* trigonal Cr<sub>2</sub>Sc<sub>4</sub>O<sub>9</sub> in P-3c1: r2SCAN+U maximum local magnetic moment 2.43 μB, J<sub>s</sub> 0.00 T, energetic preference for ferromagnetism over the lowest-lying alternative ordering -12.1 meV per magnetic atom
* orthorhombic Sn<sub>4</sub>Mn<sub>4</sub>La<sub>3</sub> in Immm: DFT (r2SCAN) maximum local magnetic moment 4.05 μB, J<sub>s</sub> 0.00 T, abs(P(E<sub>F</sub>)) 0.00 %, energetic preference for ferromagnetism over the lowest-lying alternative ordering -109 meV per magnetic atom
* monoclinic Sn<sub>5</sub>GaCo<sub>3</sub> in C2/m: DFT (r2SCAN) maximum local magnetic moment 0.85 μB, J<sub>s</sub> 0.07 T, abs(P(E<sub>F</sub>)) 59 %, energetic preference for ferromagnetism over the lowest-lying alternative ordering 13 meV per magnetic atom
* orthorhombic V<sub>2</sub>MnO<sub>5</sub> in Cmcm: r2SCAN+U maximum local magnetic moment 3.94 μB, J<sub>s</sub> 0.00 T, energetic preference for ferromagnetism over the lowest-lying alternative ordering -12 meV per magnetic atom
* Sr3RuO6 in P21/c: DFT (r2SCAN) (remark: the magnetic order is undecided) maximum local magnetic moment 1.09 μB, J<sub>s</sub> 0.16 T, energetic preference for ferromagnetism over the lowest-lying alternative ordering -1 meV per magnetic atom
* tetragonal Bi<sub>2</sub>ZnTi<sub>4</sub> in I4/mcm: r2SCAN+rVV10 maximum local magnetic moment 0.92 μB, J<sub>s</sub> 0.41 T, abs(P(E<sub>F</sub>)) 27 %, energetic preference for ferromagnetism over the lowest-lying alternative ordering 14 meV per magnetic atom
* AgCrSe2 in R3m: r2SCAN+rVV10 maximum local magnetic moment 2.91 μB, J<sub>s</sub> 0.00 T, energetic preference for ferromagnetism over the lowest-lying alternative ordering -2 meV per magnetic atom; vs expt.: ordered moment = 2.53 μB (hexagonal delafossite-type, polar R3m, for Cr, 1.5 K, neutron powder diffraction), saturation moment per atom = 0.7 μB (hexagonal delafossite-type, polar R3m, single crystal, in a saturating field, pulsed-field magnetization)
* rhombohedral Zr<sub>3</sub>CrS<sub>6</sub> in R-3: DFT (r2SCAN) maximum local magnetic moment 3.39 μB, J<sub>s</sub> 0.00 T, abs(P(E<sub>F</sub>)) 0.00 %, energetic preference for ferromagnetism over the lowest-lying alternative ordering -63 meV per magnetic atom
* monoclinic Cr<sub>3</sub>NaO<sub>8</sub> in C2/m: r2SCAN+U maximum local magnetic moment 2.32 μB, J<sub>s</sub> 0.00 T, energetic preference for ferromagnetism over the lowest-lying alternative ordering -5 meV per magnetic atom
* rhombohedral VIn<sub>3</sub>O<sub>6</sub> in R-3: hybrid DFT (HSE06) maximum local magnetic moment 1.57 μB, J<sub>s</sub> 0.00 T, energetic preference for ferromagnetism over the lowest-lying alternative ordering -1 meV per magnetic atom
* La12Co6Te in Im-3: DFT (r2SCAN) maximum local magnetic moment 0.96 μB, J<sub>s</sub> 0.01 T, abs(P(E<sub>F</sub>)) 3 %, energetic preference for ferromagnetism over the lowest-lying alternative ordering -19 meV per magnetic atom
* monoclinic CoMn<sub>3</sub>B<sub>4</sub> in Pm: DFT (r2SCAN) maximum local magnetic moment 2.28 μB, J<sub>s</sub> 1.20 T, abs(P(E<sub>F</sub>)) 31 %, energetic preference for ferromagnetism over the lowest-lying alternative ordering 52 meV per magnetic atom
* hexagonal GaFe<sub>3</sub>Ta<sub>2</sub> in P6<sub>3</sub>/mmc: DFT (r2SCAN) maximum local magnetic moment 2.24 μB, J<sub>s</sub> 0.00 T, abs(P(E<sub>F</sub>)) 0.00 %, energetic preference for ferromagnetism over the lowest-lying alternative ordering -21 meV per magnetic atom
* CrVO4-type VPO4 in Cmcm: r2SCAN+U+rVV10 maximum local magnetic moment 1.52 μB, J<sub>s</sub> 0.00 T, energetic preference for ferromagnetism over the lowest-lying alternative ordering -25 meV per magnetic atom; vs expt.: ordered moment = 0.8 μB (for V, at 2 K, by neutron diffraction, on a powder)
* monoclinic V<sub>3</sub>Si<sub>2</sub>O<sub>8</sub> in P2<sub>1</sub>/c: DFT (r2SCAN) (remark: the magnetic order is undecided) maximum local magnetic moment 1.89 μB, J<sub>s</sub> 0.58 T, energetic preference for ferromagnetism over the lowest-lying alternative ordering 2 meV per magnetic atom
* orthorhombic CeSi in Pnma: DFT (r2SCAN) (remark: the magnetic order is undecided) maximum local magnetic moment 1.09 μB, J<sub>s</sub> 0.35 T, abs(P(E<sub>F</sub>)) 16 %, energetic preference for ferromagnetism over the lowest-lying alternative ordering -2 meV per magnetic atom; vs expt.: saturation moment per atom = 0.875 μB (orthorhombic FeB-type, single crystal)